Computed values

Ta3Al5 [Pmmm], -1.2% biaxial strain in the (010) plane; r²SCAN; average DOS within approximately ±0.2 eV of the Fermi level: 0.476 states/eV per atom; energy difference ΔE with respect to the unstrained lattice: 3.465 meV atom⁻¹; half-trace of the in-plane stress tensor (compression negative): -2.828 GPa
ScGaO3 [R32], at 8 GPa; PBEsol+D3(BJ); volume per atom: 10 Å^3/atom
Ba2SnTiO6 [Amm2, orthorhombic], +1% uniaxial strain along [001]; HSE06+D3(BJ); theoretical Eg (direct): 4.309 eV
C [Fd-3m]; WC; volume per atom: 6 Å^3/atom; vs experiment: volume 5.67 Å³/atom (diffraction)